Simulation summary

1. GaPd2Y (Fm-3m, no. 225): MS2 calculated energy band gap 0.00 eV
2. CuO (cupric oxide) (P4_2/mmc, no. 131), +2.4% uniaxial deformation along [001], cell otherwise fixed: HSE06 calculated energy band gap 0.00 eV
3. VHfTaC3 (P-3m1): r²SCAN+SOC calculated energy band gap 0.00 eV
4. N (nitrogen) (Immm, no. 71), P = 3 GPa: HSE06+D3(BJ) calculated energy band gap 8.59 eV [experiment: N2 (Pa-3): optical gap 8.5 eV (film, 6 K, VUV absorption)]
5. BaGaPdZn2 (Imm2, no. 44), P = 2 GPa: HSE12s calculated energy band gap 0.00 eV
6. C38-type manganese aluminum germanide, ε_[001] = +2%, uniaxial: r²SCAN+rVV10 calculated energy band gap 0.00 eV [experiment: unstrained MnAlGe (P4/nmm): band gap 0 eV (metallic, no gap)]
7. NiAu3 (P63/mmc): r2SCAN calculated energy band gap 0.00 eV
8. AuInSe2 (R3m, no. 160), constrained to the TlInSe2 lattice: LAK calculated energy band gap 0.00 eV
9. CNbTa (P-1, no. 2): HSE06 calculated energy band gap 0.00 eV
10. zircon-type lutetium orthovanadate (I4_1/amd, no. 141): DD-r²SCANH calculated energy band gap 5.43 eV [experiment: band gap 3.76 eV (optical absorption)]
11. CoGe4Pd (R-3m, no. 166), -3% (0001) biaxial strain: HSE06 calculated energy band gap 0.00 eV
12. CdSe2Sn (P4/mmm, no. 123): HSEsol calculated energy band gap 0.00 eV
13. Sr2SiGeO6 (P21): PBE0 calculated energy band gap 6.47 eV
14. vacancy-ordered double perovskite Cs2SnBr6 (Fm-3m): HSE06 calculated energy band gap 2.52 eV
15. Ag2Cs2S4Ti (C222, no. 21): HSE12s+SOC calculated energy band gap 2.56 eV [experiment: Ag2Cs2S4Ti (P42/mcm): band gap 2.44 eV (optical absorption)]
16. B2InLuO6 (R-3, no. 148): WC calculated energy band gap 3.71 eV